Calculated properties

[PBEsol] Hg6S5Se (space group R3m): Voigt–Reuss–Hill shear modulus = 15.36 GPa, VRH-averaged elastic modulus E = 42.38 GPa, single-crystal elastic constant C11 = 80.82 GPa, single-crystal elastic constant C12 = 51.18 GPa, single-crystal elastic constant C13 = 42.48 GPa, single-crystal elastic constant C33 = 91.42 GPa
[r²SCAN] Ag3Ba2In (space group #8): theoretical energy gap = 0.00 eV
[HSE06] CaPb2SnTe4 (space group #10): theoretical minimum direct energy gap = 0.811 eV
[RPA@r2SCAN] LiPbRuTa (space group #216): formation enthalpy = -0.12 eV atom⁻¹
[PBEsol] SrMoF6 (space group C2/m): min. F–1NN distance = 1.922 Å, distance from F to its farthest first-shell neighbor = 1.969 Å
[PBEsol] c-boron phosphide, +1.5% shear deformation between [001] and [110] (remark: without LO-TO splitting): highest phonon wavenumber at q = 0 (without LO–TO splitting) = 818 1/cm; vs observed: unstrained BP (zinc blende, F-43m): highest zone-centre phonon = 794 cm⁻¹ (300 K, Raman scattering)
[PET-MAD-S 1.6 (machine-learned potential)] WP4 (space group C2/c): formation enthalpy = -0.31 eV atom⁻¹
[HSE06] LaNiIn2Si (space group Imm2): softest optical mode frequency at q = 0 (negative if unstable) = 24.66 1/cm
[HSE06] C4CaHgN4S4 (space group #82): average electron effective mass = 1.51 m0
[HSE06] CaF6NaRb2 (space group #225), pressurized to 6 GPa (remark: without LO-TO splitting): highest phonon wavenumber at q = 0 (without LO–TO splitting) = 470 1/cm
[r²SCAN] Ba2IrPdO6 (space group Fm-3m), on the lattice of Ba2IrNiO6: average nearest-neighbour interatomic distance = 2.126 Å
[PBEsol] Ag2B2SeTe3 (space group #5): formation enthalpy = 0.14 eV atom⁻¹